DFT results

crystal  space group  case  method  remark  result  measured
ordered GaP0.25As0.5Sb0.25  Pmm2  -  GFN1-xTB (tight binding)  without LO-TO splitting  highest zone-center phonon 301 cm-1  -
pyrite-type CdSe2  Pa-3  +2% biaxial strain in the (001) plane, other dimensions held  HSE06@PBE  -  calculated smallest direct gap 1.599 eV  -
MgZn5O6  Cm  -  WC  -  hole mass (harmonic mean over directions) 0.588 m_e  -
Ga3AlN3As  P3m1  -  PBE+D3(BJ)  doubtful: it includes the strain energy of another functional's geometry  formation energy -0.36 eV/atom  -
In2MnSnTe4  I-42m  -  PBEsol  -  largest spin moment on one atom 4.033 μB  -
BaSrNiF6  Aea2  -  r2SCAN  -  largest spin moment on one atom 1.750 μB  -
CsAu3Se2  P-3m1  -  PBEsol  -  calculated smallest direct gap 1.847 eV  -
Sc2ZnSiO6  P21/c  +1.5% shear strain between [100] and [010]  PBEsol  doubtful  hole mass (harmonic mean over directions) 3.022 m_e  -
In3Ga2AlP6  Cm  +2% uniaxial strain along [100]  PBEsol  -  calculated band gap 0.84 eV  -
zinc telluride (ZnTe)  P63mc  +2% biaxial strain in the (0001) plane  PET-MAD-S 1.6+D3(BJ) (machine-learned potential)  -  volume 28.8 Å³/atom  unstrained ZnTe (F-43m): volume = 28.08 Å³/atom (diffraction)
Cd6MgSeTe6  Cm  -  MS2  -  hole mass (harmonic mean over directions) 0.233 m_e  -
NbMoS4  P-6m2  -  PBE+D3(BJ)  -  volume 17.9 Å³/atom  -